We ran r2SCAN+rVV10 on La16MnCu15Sb32 (I-42m) and found that its mean atomic volume is 24.9 Å³ per atom.

When La3GaSe6 (Cmc21) is calculated with r2SCAN, the mean atomic volume is 29.7 Å³ per atom.

When Ti3GeO8 (C222) is calculated with HSEsol, the mean atomic volume is 10.9 Å³ per atom.

When HgAl2Se4 (Fd-3m) is calculated with r2SCANh, the mean atomic volume is 22.9 Å³ per atom. Experiment gives HgAl2Se4 (I-4) a volume of 24.99 Å³/atom (diffraction).

When Na4Mn2Si3O10 (C2/c) is calculated with r2SCAN+U, the mean atomic volume is 12.7 Å³ per atom.

We ran r2SCAN on Au2Ga2Sb (P63/mmc) and found that its mean atomic volume is 21.0 Å³ per atom.

When ScCu4Sn (I-4m2) (nonmagnetic calculation) is calculated with r2SCAN, the mean atomic volume is 14.6 Å³ per atom.

When PbIn7Ga24N32 (P-43m) is calculated with r2SCANh, the mean atomic volume is 12.3 Å³ per atom.

When UIr2Ge2 (P4/nmm) (nonmagnetic calculation) is calculated with r2SCAN, the mean atomic volume is 17.4 Å³ per atom.

When Sr6SnO8 (Fm-3m) is calculated with HSE06, the mean atomic volume is 17.3 Å³ per atom.

We ran HSEsol on NaCl-type calcium telluride and found that its mean atomic volume is 31.5 Å³ per atom. When CaTe (Fm-3m) is measured, the volume is 31.93 Å³/atom (diffraction).

When MgTa3Os4 (I4/mmm) is calculated with r2SCAN, the mean atomic volume is 15.6 Å³ per atom.

When Sc3TiO6 (P21/m) is calculated with r2SCAN, the mean atomic volume is 10.7 Å³ per atom.

When Ag32Sn7MoSe32 (Cm) is calculated with r2SCAN+rVV10, the mean atomic volume is 24.2 Å³ per atom.

We ran r2SCAN+rVV10 on Cd12Zn3PdTe16 (Fmm2) and found that its mean atomic volume is 32.8 Å³ per atom.

When Sc3SbTe2 (R-3m) is calculated with r2SCAN+rVV10, the mean atomic volume is 25.3 Å³ per atom.